Simulation summary

When Sc2VN3 (P-3m1) is calculated with PET-OMAD-S (machine-learned potential), the mean atomic volume is 10.0 Å³/atom.
We ran LDA on orthorhombic PdNiSi2 (Pmm2, orthorhombic) (remark: doubtful: it includes the strain energy of another functional's geometry) and found that its enthalpy of formation is -0.53 eV/atom.
We ran PET-OMat-S (machine-learned potential) on hexagonal ordered Mo0.5W0.5Co2 (P-6m2, hexagonal) (remark: without LO-TO splitting) and found that its highest optical phonon frequency at Γ is 392 cm⁻¹.
When cubic Mo6PtAl (Pm-3, cubic) (under uniaxial strain of -1% in the [001] direction) is calculated with SevenNet-0 (machine-learned potential), the elastic strain energy is 2.180 meV per atom and the uniaxial stress σ (positive in tension) is -4.419 GPa.
When MoW3Te8 (Imm2) (-1.5% uniaxial strain along [001]) is calculated with rev-vdW-DF2, the directionally averaged hole effective mass (harmonic mean) is 0.547 mₑ, the elastic strain energy is 2.341 meV per atom and the uniaxial stress σ (positive in tension) is -1.949 GPa.
When hexagonal TiSi3O8 (P-6m2, hexagonal) (P-6m2-type order, 30% pairs of dissimilar atoms) is calculated with PBEsol, the configurational energy relative to the ordered P3m1 structure containing 50% unlike pairs is 1.504 meV per atom.
When monoclinic TiMnSi2 (P2_1, monoclinic) (under uniaxial strain of +1% in the [001] direction, other dimensions fixed) is calculated with PBEsol, the electronic DOS in a window of about ±0.2 eV centered on the Fermi energy is 0.634 states/eV per atom, the spin polarization near the Fermi level is 5.67 %, the largest atomic spin magnetic moment is 0.639 Bohr magnetons, the elastic strain energy is 1.017 meV per atom and the uniaxial stress σ (positive in tension) is 2.721 GPa.
We ran LDA on hexagonal TaWTe4 (P-6m2, hexagonal) and found that its electronic DOS in a window of about ±0.2 eV centered on the Fermi energy is 0.562 states/eV per atom.
When orthorhombic tridymite (SiO2) (C222_1, orthorhombic) (under biaxial strain of -2% in the (001) plane) is calculated with PBE+D3(BJ), the mean atomic volume is 13.0 Å³/atom. As measured, unstrained SiO2 (C2221) has a volume of 15.08 Å³/atom (diffraction).
When monoclinic Sn2GeSe6 (C2/m, monoclinic) (under biaxial strain of -2.4% in the (001) plane) is calculated with PBE+D3(BJ), the elastic strain energy is 7.613 meV per atom and the average in-plane stress (σxx + σyy)/2 (tensile > 0) is -2.096 GPa.
When trigonal ordered AlAs0.5Sb0.5 (P3m1, trigonal) (under uniaxial strain of +4.5% in the [1-100] direction, other dimensions fixed) is calculated with PBE, the lowest zone-center optical phonon frequency (negative if imaginary) is 55.07 cm⁻¹.
When orthorhombic MgZn2O3 (Imm2, orthorhombic) is calculated with r²SCAN, the mean atomic volume is 11.8 Å³/atom.
When trigonal MgCd4ZnS6 (P3m1, trigonal) (under biaxial strain of +2.4% in the (10-10) plane, other dimensions fixed) is calculated with GLLB-SC, the calculated E_gap is 2.52 eV.
When orthorhombic B4N3P (Pmm2, orthorhombic) (under uniaxial strain of +3.6% in the [010] direction) is calculated with PBE+D3(BJ), the electronic DOS in a window of about ±0.2 eV centered on the Fermi energy is 0.015 states/eV per atom.
We ran PBEsol on Ga3PAsSb (P3m1) (on the lattice of In3PAsSb) (remark: without LO-TO splitting) and found that its highest optical phonon frequency at Γ is 263 cm⁻¹.
We ran PBEsol on trigonal Al3P2Sb (P3m1, trigonal) and found that its bulk modulus is 71 GPa.
When monoclinic Na2Cu4S3 (C2/m, monoclinic) (under biaxial strain of -1.2% in the (010) plane) is calculated with r²SCAN, the maximum first-shell bond length around copper is 2.795 Å and the out-of-plane strain normal to (010) is 0.678 %.
When monoclinic LiGaSiO4 (C2/m, monoclinic) (at 12 gigapascals) is calculated with LDA, the calculated minimum direct energy gap is 4.203 eV.
We ran PBEsol+D3 on Ga3P2As (P3m1) and found that its directionally averaged hole effective mass (harmonic mean) is 0.164 mₑ, its GH is 47.24 GPa, its Young's modulus (Voigt–Reuss–Hill average) is 119.4 GPa, its elastic stiffness constant C11 is 156.2 GPa and its elastic stiffness constant C12 is 53.25 GPa.
When hexagonal HfTaNb2C4 (P-6m2, hexagonal) (under uniaxial strain of -0.75% in the [0001] direction) is calculated with PBE, the a-axis lattice constant is 3.748 Å, the lattice parameter c is 8.888 Å, the ρ is 9.114 g/cm³, the average nearest-neighbor distance ⟨dNN⟩ is 2.164 Å, the distance from tantalum to the closest atom in its first coordination shell is 2.164 Å and the maximum first-shell bond length around tantalum is 2.196 Å.
We ran WC on full-Heusler LiPd2Ge and found that its electronic DOS in a window of about ±0.2 eV centered on the Fermi energy is 0.441 states/eV per atom and its mean Fermi velocity ⟨vF⟩ is 7.239 10⁵ m/s.
When tetragonal ordered Mg0.5Zn0.5O (P-4m2, tetragonal) (under biaxial strain of +0.5% in the (001) plane) is calculated with rigid-ion Morse (force field), the elastic strain energy is 0.119 meV per atom and the average in-plane stress (σxx + σyy)/2 (tensile > 0) is 0.321 GPa.
When rock-salt SnSb (Fm-3m, cubic) (under uniaxial strain of -1% in the [001] direction) is calculated with r²SCAN (remark: without LO-TO splitting), the highest optical phonon frequency at Γ is 91 cm⁻¹.
We ran PBE on MgCdSSe (P3m1) (+2.4% biaxial strain in the (10-10) plane) and found that its mean atomic volume is 27.0 Å³/atom.
We ran PBEsol on rhombohedral PbSiF6 (R-3, rhombohedral) (under biaxial strain of +1% in the (10-10) plane, other dimensions fixed) and found that its elastic strain energy is 0.666 meV per atom and its average in-plane stress (σxx + σyy)/2 (tensile > 0) is 0.658 GPa.
When Sb2Mn2O7 (Fd-3m) is calculated with PBEsol (remark: not the ground state), the ρ is 6.283 g/cm³, the average nearest-neighbor distance ⟨dNN⟩ is 1.974 Å, the a-axis lattice constant is 9.946 Å and the average nearest-neighbor distance at the 2-coordinate Sb site is 2.153 Å. Measurements on it find a = 10.107 Å (neutron powder diffraction).
We ran LDA on monoclinic Y2TaNbO8 (P2, monoclinic) (at 12 gigapascals) (remark: doubtful: the k-points may have missed a band edge, or a crossing of bands) and found that its effective mass of electrons is 2.90 mₑ.
We ran PBE on cubic Mg2LiPd (Fm-3m, cubic) and found that its enthalpy of formation is -0.47 eV/atom.
We ran PBEsol on monoclinic ZrNb (P2_1/m, monoclinic) and found that its mean atomic volume is 19.7 Å³/atom.
We ran PBE on zinc-blende AlP (F-43m, cubic) (under biaxial strain of +1.6% in the (001) plane, other dimensions fixed) and found that its average nearest-neighbor distance ⟨dNN⟩ is 2.412 Å, its distance from aluminum to the closest atom in its first coordination shell is 2.412 Å and its maximum first-shell bond length around aluminum is 2.412 Å.
When TiO2 (anatase) (under uniaxial strain of +1% in the [110] direction) is calculated with CHGNet 0.3.0 (machine-learned potential), the elastic strain energy is 0.397 meV per atom and the uniaxial stress σ (positive in tension) is 1.141 GPa.
When monoclinic AlB2N2P (Cm, monoclinic) is calculated with PBE+D3(BJ), the distance from aluminum to the closest atom in its first coordination shell is 1.792 Å.